First-principles data

Task: estimate the PBEsol result for Cu2HgSnS2Se2 in Ama2.
Answer: ΔEf -0.27 eV/atom

Q: What does PET-OMat-S (machine-learned potential) give for Cr2Se3 in P-31c (ε_biax = +3% in the (0001) plane)?
A: The E_strained − E_unstrained is 12.64 meV atom⁻¹ and the average in-plane stress (σxx + σyy)/2 (tensile > 0) is 3.124 GPa.

Task: estimate the LDA result for C2H5N3S3 in Cc (remark: doubtful: it includes the strain energy of another functional's geometry).
Answer: ΔEf -0.19 eV/atom

Q: What does r2SCAN give for BeCdGe2P4 in I-4?
A: The average electron effective mass is 0.27 mₑ.

Q: What does MACE-MPA-0 (machine-learned potential) give for InTaO4 in Pnc2?
A: The atomic volume is 12.5 Å³/atom.
In the lab, InTaO4 (P2/c) shows a volume of 11.98 Å³/atom (diffraction).

Task: estimate the r2SCAN result for TaV3Ge8 in Immm.
Answer: ΔEf -0.09 eV/atom

Task: estimate the PET-OMAD-S (machine-learned potential) result for K2AlGaSe4 in P1.
Answer: polycrystalline shear wave velocity 1.587 km/s and θD^el 171.0 K

Task: estimate the PBEsol result for TlGaF6 in R-3.
Answer: average electron effective mass 0.55 mₑ

Task: estimate the LDA result for C23H12F3NO6S4 in P-1 (under an applied pressure of 2 GPa) (remark: doubtful: the cell isn't fully relaxed).
Answer: atomic volume 9.4 Å³/atom
Experiment gives C23H12F3NO6S4 (P-1) at ambient pressure a volume of 12.19 Å³/atom (300 K, diffraction).

Q: What does r2SCAN0 give for SrAgTeI in P4/nmm?
A: The theoretical minimum direct band gap is 2.023 eV.

Task: estimate the PBEsol+D3(BJ) result for NpS in Pm-3m.
Answer: atomic volume 17.5 Å³/atom

Q: What does PET-OMat-S (machine-learned potential) give for RbMnSb in P4/nmm?
A: The atomic volume is 33.4 Å³/atom.
In experiments on it, the volume is 31.60 Å³/atom (diffraction).

Q: What does PBEsol give for tetragonal tungsten bronze K3Li2Nb5O15 in P4/mbm (ε_biax = -1.5% in the (110) plane)?
A: The average electron effective mass is 0.50 mₑ.

Task: estimate the r2SCAN result for Cs3MoO3H3 in R3 (uniaxial strain ∥ [1-100]: -1%).
Answer: E_strained − E_unstrained 0.248 meV atom⁻¹ and applied uniaxial stress (σ > 0 for tension) -0.316 GPa

Q: What does PBEsol give for Zn2ScPN4 in I-4?
A: The average electron effective mass is 0.45 mₑ.

Q: What does r2SCAN give for Sc5Al in P-62m?
A: The ΔEf is -0.12 eV/atom.

Q: What does PBEsol give for Ba2Bi2O7 in C2/m (ε_biax = -1.2% in the (010) plane)?
A: The E_strained − E_unstrained is 1.277 meV atom⁻¹ and the average in-plane stress (σxx + σyy)/2 (tensile > 0) is -0.708 GPa.

Q: What does PET-MAD-S 1.6 (machine-learned potential) give for Li2AgSb in Amm2?
A: The lowest q = 0 optical phonon frequency ν_opt (minus sign if imaginary) is -32.76 cm⁻¹.

Q: What does GLLB-SC give for chalcopyrite LiGaTe2 in I-42d?
A: The directional harmonic mean hole mass ⟨1/mh*⟩⁻¹ is 0.397 mₑ.

Q: What does r2SCAN give for V2In in Cmcm (remark: doubtful: the cells may differ in a second way, such as a distortion that only some of them made, so their differences needn't come from the stated change)?
A: The ΔEf is 0.10 eV/atom.

Task: estimate the HSE06+D3 result for In4Ga2Te3Se3 in P3m1.
Answer: atomic volume 31.4 Å³/atom

Q: What does PET-OMAD-S+D3(BJ) (machine-learned potential) give for TaNb2VO10 in Cm?
A: The lowest q = 0 optical phonon frequency ν_opt (minus sign if imaginary) is -167.8 cm⁻¹.

Task: estimate the PBEsol result for W2As3 in C2/m.
Answer: ΔEf -0.12 eV/atom

Q: What does PBEsol give for Rb2K2CdBi2 in R-3m?
A: The directional harmonic mean hole mass ⟨1/mh*⟩⁻¹ is 1.181 mₑ.

Task: estimate the r2SCAN+rVV10 result for Ti3Pb in Pm-3m.
Answer: reflectance R at λ = 589 nm 56.20 %, index of refraction at 589 nm 3.072, Im(ñ) at 589 nm 3.387, index of refraction at 193 nm 1.539 and Im(ñ) at 193 nm 2.609

Task: estimate the rev-vdW-DF2 result for Mn6CoNi in P-6m2.
Answer: magnetic moment 0.02 Bohr magnetons per atom

Q: What does PBEsol+DMFT give for TiMn2Fe5 in I4/mmm (+3% (001) biaxial strain, out-of-plane dimension fixed)?
A: The largest paramagnetic-state d-shell local moment at long times is 3.329 μ_B and the largest equal-time local magnetic moment of any d shell is 3.548 μ_B.

Task: estimate the PBE0-1/3 result for Cu4ZrS4 in I-42m.
Answer: theoretical minimum direct band gap 4.281 eV and median energy of optical transitions 7.088 eV

Task: estimate the BLYP+SOC result for MnNi5 in P-62m.
Answer: magnetic moment 0.95 Bohr magnetons per atom

Q: What does MS-B86bl give for Fe5Mn3 in I4/mmm?
A: The density of states N(E) averaged over approximately EF ± 0.2 eV is 0.725 states/eV per atom, the near-EF spin polarization is 74.54 % and the max. atomic spin moment ms is 2.412 μ_B.

Q: What does HSE06+D3 give for SnS2 in P21/c?
A: The theoretical minimum direct band gap is 3.051 eV.
In the lab, SnS2 (CdI2 type, P-3m1) shows a smallest direct gap of 2.88 eV (single crystal, forbidden direct transitions, optical absorption).

Task: estimate the EAM (force field) result for WAu5 in Cmmm (remark: doubtful: it relaxed to a cell whose proportions differ from the given one's by over 8%).
Answer: bulk modulus B0 160 GPa